Simulation summary

Q: What does PBEsol give for the (0001) surface of dhcp Co (P63/mmc) (13.9 Å film)?
A: The net spin moment is 1.63 Bohr magnetons per atom.

Task: estimate the PBE result for cubic potassium manganese fluoride.
Answer: net spin moment 1.00 Bohr magnetons per atom

Q: What does RPBE give for the Ni-Fe compound NiFe (Cccm, No. 66)?
A: The net spin moment is 1.66 Bohr magnetons per atom.
Experiment gives Fe0.5Ni0.5 (alloy, Fm-3m) a saturation moment per atom of 1.65 μB (magnetisation).

Task: estimate the r2SCAN result for the (112̄0) facet of Co-Al compound CoAl₂ (P3̄m1, No. 164) (6.9 Å thick layer).
Answer: net spin moment 0.40 Bohr magnetons per atom

Task: estimate the optB88-vdW result for the (110) facet of chromium cobalt silicide CrCo₂Si (Fm3̄m, No. 225) (7.9 Å thick layer).
Answer: net spin moment 0.64 Bohr magnetons per atom

Task: estimate the PBE+rVV10L result for the (100) facet of D022 VPd₃ (3.8 Å thick layer).
Answer: net spin moment 0.39 Bohr magnetons per atom

Task: estimate the WC result for a slab cut parallel to the (101) plane of Pd-Pt compound PdPt (t_film ≈ 11 Å, surface ∥ parent {111}_cubic, outermost Pd → Ni).
Answer: net spin moment 0.36 Bohr magnetons per atom

Q: What does AM05 give for quaternary Heusler VFeCoAl?
A: The net spin moment is 0.23 Bohr magnetons per atom.